DFT results

We ran RPBE on rock salt HfN (Fm$\bar{3}$m) and found that its ΔE$_f$ is -1.74 eV per atom. Experiment gives it a formation enthalpy of -373.6 kJ/mol (298 K, Kubaschewski thermochemical tables).

When Ga$_7$As$_6$Sb (I$\bar{4}$m2) is calculated with DFT-LDA (remark: doubtful: it includes the strain energy of another functional's geometry), the ΔE$_f$ is -0.29 eV per atom.

We ran DFT-LDA on Hg$_6$SSe$_2$Te$_3$ (P3m1) (remark: doubtful: it includes the strain energy of another functional's geometry) and found that its ΔE$_f$ is -0.16 eV per atom.

When Hf$_3$Co$_3$Ge$_2$Si (P$\bar{6}$2m) is calculated with r2SCAN meta-GGA (remark: doubtful: it includes the strain energy of another functional's geometry), the ΔE$_f$ is -0.66 eV per atom.